Computed values

Within r2SCAN+rVV10, α-SnSe [Pnma] is found to have a weighted surface energy of the Wulff shape of 0.35 J/m², a largest {hkl} Wulff area fraction of 32 %, an equilibrium morphology flatness of 1.13, an elongation of the Wulff shape of 1.34, a Wadell sphericity of the Wulff polyhedron of 0.89 and a formation energy E_f of 5 nm NPs of -0.399 eV per atom.
orthorhombic HfAsN [Cmcm, No. 63] was studied in DFT (r2SCAN), where its volume per atom equals 18.2 Å3/atom.
Within hybrid DFT (HSE06), MgCrN2 [P63/mmc] is found to have a calculated energy gap of 1.40 eV.
Within hybrid DFT (HSE06), trigonal MgAl₂₈O₄₂ [P3, No. 143] is found to have a calculated smallest direct band-gap energy E_g,dir of 2.45 eV.
orthorhombic Nd₂Se₃ (neodymium(III) selenide) [Fddd, No. 70] was studied in DFT (r2SCAN), where its ρ equals 5.35 g/cm3. Experiment gives Nd2Se3 (I-43d) a density of 6.67 g/cm³.
Within DFT (r2SCAN), orthorhombic YMg₇ (010) [Cmcm, No. 63] is found to have a specific surface energy of 0.63 J/m².
tetragonal ZrNiSi₂ (111) [P4/nmm, No. 129] was studied in DFT (r2SCAN), where its specific surface energy equals 1.73 J/m².
monoclinic Al₄Cr₅Se₁₂ [P2/m, No. 10] was studied in r2SCAN+U+rVV10, where its bulk modulus B_0 equals 42 GPa.
Within DFT (r2SCAN), monoclinic Zr₅CN₄ [C2/m, No. 12] is found to have a ρ of 7.09 g/cm3, an energy relative to competing phases of 4 meV per atom, an E_coh of 7.30 eV per atom and a total DOS at the Fermi energy of 0.29 per eV per atom.
Within DFT (r2SCAN), orthorhombic SiAs2 [Pbam] is found to have a ρ of 3.98 g/cm3, an energy relative to competing phases of -30 meV per atom and an E_coh of 3.58 eV per atom. Experiment gives SiAs2 (Pbam) a density of 4.3 g/cm³.
orthorhombic BaLaAgTe₃ [Cmcm, No. 63] was studied in r2SCAN+rVV10, where its shear modulus G equals 15 GPa and its Young's modulus (Y) equals 39 GPa.
Within r2SCAN+rVV10, hexagonal Ni₈In₄TaTe₈ [P6₃/mmc, No. 194] is found to have a volume per atom of 20.3 Å3/atom.
trigonal BaCd₃S₄ [P3₁21, No. 152] was studied in r2SCAN+rVV10, where its ρ equals 4.67 g/cm3, its energy relative to competing phases equals 54 meV per atom and its E_coh equals 3.46 eV per atom.
Within DFT (r2SCAN), La3Ge2Si [Cmcm] is found to have a magnetic moment per atom of 0.00 μ_B/atom.
Ti4Sn14IrSbO40 [P-1] was studied in r2SCANh, where its volume per atom equals 11.6 Å3/atom.
kesterite-type copper zinc silicon sulfide was studied in hybrid DFT (HSE06), where its magnetic moment per atom equals 0.00 μ_B/atom.
Within DFT (r2SCAN), HfTi2Al [I4/mmm] is found to have a shear modulus G of 64.2 GPa and a Young's modulus (Y) of 162 GPa.
Within DFT (r2SCAN), orthorhombic PrCoGe₂ (001) [Cmcm, No. 63] is found to have a WF of 3.97 eV.
monoclinic Cs₂GaAsS (100) [C2/m, No. 12] was studied in HSE06, as a correction to r2SCAN+rVV10 (remark: about 0.8 eV less on a face of like energy), where its HSE06-calculated ionization energy (IE) equals 2.81 eV and its electron affinity χ of the lowest-energy surface calculated with HSE06 equals 0.16 eV.
monoclinic Co₂SiP [P2₁/c, No. 14] was studied in DFT (r2SCAN), where its shear modulus G equals 140 GPa and its Young's modulus (Y) equals 344 GPa.
Within hybrid DFT (HSE06), trigonal MgBe₂Te₂Se [P3m1, No. 156] is found to have a calculated smallest direct band-gap energy E_g,dir of 2.79 eV and a calculated E_gap with SO coupling of 2.45 eV.
triclinic LiTi₁₆Ta₅C₁₄O₉ [P1, No. 1] was studied in DFT (r2SCAN), where its bulk modulus B_0 equals 200 GPa.
Within DFT (r2SCAN), cubic ZnAl₂S₄ (zinc thioaluminate) [Fd-3m, No. 227] is found to have a calculated energy gap of 2.93 eV. Experimentally, it has a band gap of 3.5 eV (single crystal, 300 K, optical absorption edge).
tetragonal Fe₂GaB₂ [I4₁/amd, No. 141] was studied in DFT (r2SCAN), where its formation energy per atom equals -0.14 eV per atom.